| crystal | space group | case | functional | calculated smallest direct gap [eV] | observed |
|---|---|---|---|---|---|
| silica | C2 | - | GW (G0W0@HSE06) | 9.209 | SiO2 (P42/mnm): optical gap 8.75 eV (single crystal, 290 K, optical absorption threshold) |
| Ba2CdCaSe4 (barium cadmium calcium selenide) | P2/m | - | HSE | 2.287 | - |
| ScAl3N4 | Amm2 | +2% biaxial strain in the (010) plane, other dimensions held | HSE | 4.335 | - |
| AlBNP | P3m1 | uniaxial strain ∥ [1-100]: -3%, transverse dimensions constant | r²SCAN | 1.582 | - |